Simulation summary

BiRuLaO6 (P312, no. 149) by DFT (PBEsol) → bulk modulus B_0 124 GPa
Pb3S2Se (C2/c) by rev-vdW-DF2 → heat of formation -0.66 eV per atom
A15 Nb3Si (Pm-3n), +0.5% uniaxial strain along [110] by MS-PBEl → volume 16.5 Å³/atom; vs experiment: unstrained Nb3Si (Pm-3m): volume 18.79 Å³/atom (diffraction)
Al4PtAg5La2 (Cmmm, no. 65) by r2SCAN meta-GGA → density ρ 7.763 g/cc, average nearest-neighbor distance 2.741 Å, unit cell dimension a 5.873 Å, cell length b 9.741 Å, unit-cell parameter c 8.376 Å, mean Ag–neighbor distance (8 nearest neighbors) 2.789 Å
WV5N6 (P-62m, no. 189) by HSE06 hybrid DFT → electronic density of states near the Fermi level (within about 0.4 eV) 0.134 states/eV per atom
ScInOSe2 (P4/nmm) by HSE06 hybrid DFT → softest optical mode frequency at q = 0 (negative if unstable) 21.97 cm⁻¹
La2CdO2 (Fmmm) by r2SCAN+rVV10 → volume 22.5 Å³/atom
CO2 (Pna21) by PET-OMAD-S (machine-learned potential) → volume 7.6 Å³/atom; vs experiment: CO2 (Pa-3): volume 14.82 Å³/atom (150 K, diffraction)
PdCoRuW (Pmmm, no. 47) by HSE06 hybrid DFT → net magnetic moment μ 0.42 μB per atom
AlGa3P2AsSb (Pmm2) by MN15-L (remark: doubtful) → orientationally averaged effective hole mass (harmonic average) 0.312 m0
Si2STe2Se (Cm) by r2SCAN+rVV10 → m_e* 0.53 m0
Ga2CuPd3 (P4/mmm, no. 123) by r2SCAN meta-GGA → calculated E_gap 0.00 eV